Computed values

| formula | space group | method | heat of formation [eV atom⁻¹] | measured |
|---|---|---|---|---|
| HfNbAl6 | Cmmm | DFT (PBEsol) | -0.4 | - |
| CsCl-type YRh | - | DFT (PBE) | -0.8 | formation enthalpy = -152 kJ/mol, or -0.789 eV/atom (298 K, high temperature calorimetry) |
| Hf<sub>2</sub>TiZrN<sub>4</sub> | I-4m2 | RPBE | -1.5 | - |
| sphalerite-type CdSe | - | DFT (PBE) | -0.6 | CdSe (P63mc): formation enthalpy = -143 kJ/mol (298 K, experimental value quoted from handbooks) |